According to r2SCAN+rVV10, Cu3AuGa4Te8 [P1] has a shear elastic modulus of 26 GPa and a Young's modulus (Y) of 68 GPa. At the DFT-r2SCAN level, Cu19Sn16 [P1] shows a shear elastic modulus of 43 GPa and a Young's modulus (Y) of 111 GPa. At the r2SCAN+U+rVV10 level, Mg4NiO4(OH)2 [P-3m1] shows a shear elastic modulus of 66 GPa and a Young's modulus (Y) of 163 GPa. According to r2SCAN+rVV10, CrGeS3 [R-3, rhombohedral] has a shear elastic modulus of 26 GPa and a Young's modulus (Y) of 64 GPa. At the DFT-PBEsol level, Ta2AlC MAX phase [P63/mmc, hexagonal] shows a shear elastic modulus of 131 GPa and a Young's modulus (Y) of 323 GPa. In experiments on it, the shear modulus is 121 GPa (polycrystal, experiment) and the Young's modulus is 292 GPa (211 MAX phase). According to DFT-r2SCAN, CdIr2O6 [P-31m, trigonal] has a shear elastic modulus of 50 GPa and a Young's modulus (Y) of 132 GPa. At the DFT-r2SCAN level, Ca3Ag5 [P-62m] shows a shear elastic modulus of 20 GPa and a Young's modulus (Y) of 52 GPa. According to r2SCAN+rVV10, Bi2AsSe2 [C2/m, monoclinic] has a shear elastic modulus of 21 GPa and a Young's modulus (Y) of 53 GPa. At the DFT-r2SCAN level, Ni2PtSi4 [C2/m, monoclinic] shows a shear elastic modulus of 81 GPa and a Young's modulus (Y) of 211 GPa. According to DFT-PBEsol, CaScBi [I4/mmm, tetragonal] has a shear elastic modulus of 28 GPa and a Young's modulus (Y) of 71 GPa. According to DFT-r2SCAN, Y8CrNi8Bi7 [F-43m] has a shear elastic modulus of 44 GPa and a Young's modulus (Y) of 113 GPa. According to r2SCAN+rVV10, Nb3As [P42/n, tetragonal] has a shear elastic modulus of 70 GPa and a Young's modulus (Y) of 188 GPa. At the r2SCAN+rVV10 level, Re2Rh [Cmcm, orthorhombic] shows a shear elastic modulus of 197 GPa and a Young's modulus (Y) of 503 GPa. At the r2SCAN+rVV10 level, Zr5Te4 [I4/m, tetragonal] shows a shear elastic modulus of 37 GPa and a Young's modulus (Y) of 95 GPa. According to r2SCAN+rVV10, Co2(HPO2S)(HPO3)·2H2O [Pca21, orthorhombic] has a shear elastic modulus of 17 GPa and a Young's modulus (Y) of 46 GPa. According to DFT-r2SCAN, Mn16Rh15AuSi16 [Cm] has a shear elastic modulus of 75 GPa and a Young's modulus (Y) of 195 GPa. At the DFT-r2SCAN level, LiZn2GaSe4 [I-42m] shows a shear elastic modulus of 25 GPa and a Young's modulus (Y) of 65 GPa. According to DFT-r2SCAN, EuIrGa3 [Pm-3m, cubic] has a shear elastic modulus of 65 GPa and a Young's modulus (Y) of 162 GPa. At the r2SCAN+rVV10 level, TaW7 [Im-3m] shows a shear elastic modulus of 151 GPa and a Young's modulus (Y) of 389 GPa. At the DFT-r2SCAN level, Li7W5O16 [Cm] shows a shear elastic modulus of 62 GPa and a Young's modulus (Y) of 159 GPa. According to DFT-r2SCAN, CaLa2S2F4 [I4/mmm, tetragonal] has a shear elastic modulus of 48 GPa and a Young's modulus (Y) of 123 GPa. According to DFT-r2SCAN, Fe5B2 [Cmmm] has a shear elastic modulus of 123 GPa and a Young's modulus (Y) of 309 GPa. At the DFT-r2SCAN level, Pd15OsSe32 [P-1] shows a shear elastic modulus of 29 GPa and a Young's modulus (Y) of 75 GPa. At the DFT-r2SCAN level, Sc8C3N [R-3m, rhombohedral] shows a shear elastic modulus of 59 GPa and a Young's modulus (Y) of 146 GPa.